crystal & space group & case & method & remark & theoretical band-gap energy [eV] & lab value \\
\hline
Hf1 O8 V2 W1 & Cmm2, no. 35 & - & DFT-PBEsol & - & 0.00 & - \\
In5Al3P7As & Cm & +3% biaxial strain in the (001) plane, other dimensions held & WC & - & 0.86 & - \\
Sr2PbTi3O9 & P4/mmm & +1% biaxial strain in the (001) plane & hybrid DFT (HSE06) & doubtful: the step to a band edge, which was taken from another method's bands, may not hold here & 3.14 & - \\
Al1 Ga1 Sb2 & P$\bar{4}$m2, no. 115 & - & HSE06@PBE & - & 1.04 & - \\
Ni1 Pt1 Si2 Ti2 & P2$_{1}$/m, no. 11 & - & DFT-PBEsol & - & 0.00 & - \\
Al1 Ga1 N2 & P4/mmm, no. 123 & (001) in-plane biaxial strain of -0.8% & WC & - & 0.97 & - \\
Al6 Co1 Rh5 & Cmmm, no. 65 & - & DFT-PBE & - & 0.00 & - \\
Al2 N1 V3 & P4$_{1}$32, no. 213 & (001) in-plane biaxial strain of +2% & revPBE & - & 0.00 & - \\
zirconium(IV) sulfide & P4$_{2}$/nmc, no. 137 & - & rSCAN & - & 1.17 & ZrS2 (1T, P-3m1): band gap 1.68 eV \\
Al2 As1 P1 & R3m, no. 160 & - & WC & - & 1.25 & - \\
Ge1 O6 Pb2 Zr1 & Amm2, no. 38 & (100) in-plane biaxial strain of -1.2% & hybrid DFT (HSE06) & - & 3.59 & - \\
Ti2Nb3N5 & P-6m2 & +1.6% biaxial strain in the (0001) plane & DFT (LDA) & - & 0.00 & - \\
Al1 Ga3 N4 & P3m1, no. 156 & +1.2% shear, axes [0001] and [1$\bar{1}$00] & PBE0@PBE & - & 4.14 & Al0.25Ga0.75N (alloy): optical gap 4.2 eV (film, nanostructure, 10 K, approximate absorption edge, waveguide layer in GaN quantum dot heterostructure, photoluminescence excitation) \\
MgZnO2 & Pmn21 & +1% biaxial strain in the (001) plane & PBE+D3(BJ) & - & 1.84 & Mg0.5Zn0.5O (alloy): band gap 4.5 eV (film, metastable solid solution) \\
Ta2NbC3 & P-6 & - & DFT-PBEsol & - & 0.00 & - \\
cubic strontium zirconium oxide & Pm$\bar{3}$m, no. 221 & - & DFT-PBE & - & 3.33 & - \\
Ag7 In5 & Imm2, no. 44 & - & DFT-PBEsol & - & 0.00 & - \\
GaAl3O6 & R3 & +0.75% biaxial strain in the (0001) plane & HSE06@PBE & - & 6.88 & GaAl3O6 (alloy, R-3c): band gap 7.88 eV (film, XPS energy-loss onset) \\
sodium thioantimonate & P$\bar{4}$2$_{1}$c, no. 114 & pressurized to 3 GPa & HSE06@PBE & - & 2.91 & - \\
Ca3 I3 P1 & Pm$\bar{3}$m, no. 221 & - & hybrid DFT (HSE06) & - & 2.17 & - \\
Sn4PbS3Te2 & R3m & - & HSE03 & - & 0.16 & - \\
Ba1 Cl4 Sn1 & R$\bar{3}$m, no. 166 & - & GW (G0W0 from PBE) & - & 5.30 & - \\
trigonal selenium & P3$_{2}$21, no. 154 & pressurized to 3 GPa & RPBE+D3 & - & 0.37 & Se (P3121) at ambient pressure: band gap 1.74 eV \\
Au3 In4 Sn2 & P$\bar{3}$m1, no. 164 & P$\bar{3}$m1 ordered phase, 33% dissimilar pairs & DFT (r2SCAN) & - & 0.00 & - \\
quartz (silicon dioxide) & P3$_{1}$21, no. 152 & - & GW (G0W0 from PBE) & - & 8.83 & band gap 8.9 eV (hexagonal, direct) \\
ZrTiN2 & R-3m & - & RPBE & - & 0.00 & - \\
Cd1 F8 Zn3 & Pm$\bar{3}$m, no. 221 & - & HSE06@PBE & - & 5.09 & - \\
Ga6PAs5 & P3m1 & +2.4% biaxial strain in the (10-10) plane, other dimensions held & PBE0@PBE & - & 1.50 & - \\
Au1 Bi1 O6 Zr2 & P4/mmm, no. 123 & pressurized to 6 GPa & SCAN & - & 0.00 & - \\
Co1 Rh1 & R$\bar{3}$m, no. 166 & (0001) in-plane biaxial strain of +3% & WC & - & 0.00 & - \\
Al2 B1 Ga1 N4 & Pm, no. 6 & - & HSE03 & - & 4.62 & - \\
AuCrSe2 & P-3m1 & - & r2SCAN+rVV10 & - & 0.00 & - \\